DFT results

SnTiO3 (#74)
functional: DFT (PBE)
bulk modulus B0: 154 GPa
experimental value: SnTiO3 (R-3): bulk modulus 23 GPa (synchrotron powder diffraction in a diamond anvil cell to 19 GPa)

wurtzite MgSe
functional: DFT (PBEsol)
ρ_calc: 3.280 g/cm3
average nearest-neighbor distance ⟨dNN⟩: 2.569 Å
lattice constant a: 4.220 Å
unit-cell edge length c: 6.781 Å
Se-site bond length averaged over the 4 nearest neighbours: 2.571 Å
experimental value: a = 4.145, c = 6.723 Å (hexagonal); MgSe (rock salt, Fm-3m): density 4.21 g/cm³

monoclinic CoSb2 (#14), +2% biaxial strain in the (001) plane
functional: PET-OMat-S (machine-learned potential)
volume: 20.9 A^3/atom

WGeSi (Cm), +1% biaxial strain in the (001) plane
functional: DFT (PBE)
lattice constant a: 12.88 Å
cell length b: 3.321 Å
unit-cell edge length c: 8.086 Å
ρ_calc: 10.64 g/cm3
average nearest-neighbor distance ⟨dNN⟩: 2.639 Å
shortest W nearest-neighbour distance: 2.633 Å

TiO2 (#154), +1.6% biaxial strain in the (0001) plane
functional: GFN1-xTB (tight binding)
strain energy: 1.589 meV per atom
mean biaxial stress (tension positive): 0.945 GPa

BaTi2O5 (#12), +3% biaxial strain in the (001) plane, other dimensions held
functional: DFT (PBE)
average nearest-neighbor distance ⟨dNN⟩: 2.019 Å
shortest O nearest-neighbour distance: 1.737 Å
longest center-to-vertex distance in the O coordination polyhedron: 2.225 Å

BaPtP (P213)
functional: DFT (PBEsol)
lattice constant a: 6.524 Å
ρ_calc: 8.693 g/cm3
average nearest-neighbor distance ⟨dNN⟩: 2.612 Å
shortest P nearest-neighbour distance: 2.353 Å
longest center-to-vertex distance in the P coordination polyhedron: 2.353 Å
experimental value: a = 6.533 Å (cubic LaIrSi-type, 300 K, powder X-ray diffraction)

hexagonal diamond (C)
functional: DFT-LDA
modulus of rigidity (Hill average): 555.1 GPa
VRH Young's modulus: 1190 GPa
C11: 1261 GPa
C12: 106.0 GPa
C13: 14.28 GPa
experimental value: C (diamond, Fd-3m): shear modulus 535.7 GPa (isotropic polycrystal average), Young's modulus 1140 GPa (indenter)

OsTcO6 (#123), at 4 GPa
functional: RPBE
volume: 13.3 A^3/atom

B1 YN
functional: MACE-MPA-0 (machine-learned potential)
modulus of rigidity (Hill average): 120.8 GPa
VRH Young's modulus: 288.7 GPa
C11: 306.7 GPa
C12: 83.55 GPa
C44: 127.3 GPa
Hill-averaged Poisson ratio: 0.195

CoNiGeSi (#26), -1.5% uniaxial strain along [010]
functional: DFT (PBEsol)
DOS near EF (about ±0.2 eV): 0.320 states/eV per atom
strain energy: 1.294 meV per atom
uniaxial stress (+ tensile, − compressive): -2.044 GPa

Li2TaNbO6 (C2/m), +2.4% uniaxial strain along [100], other dimensions held
functional: DFT (PBEsol)
remark: doubtful
reciprocal of the direction-averaged inverse hole effective mass: 1.587 m₀

InAuO (#67), at 6 GPa
functional: PBE+D3(BJ)
DOS near EF (about ±0.2 eV): 0.117 states/eV per atom

InGa2AlO6 (Cm)
functional: rSCAN
calculated smallest direct gap: 2.821 eV

Ti4Hf2C5 (#166)
functional: PET-OMat-S (machine-learned potential)
lowest zone-center optical phonon frequency (negative if imaginary): 91.37 1/cm

Fe2PtNi (P3m1)
functional: SCAN
remark: doubtful: it includes the strain energy of another functional's geometry
E_f: -0.07 eV per atom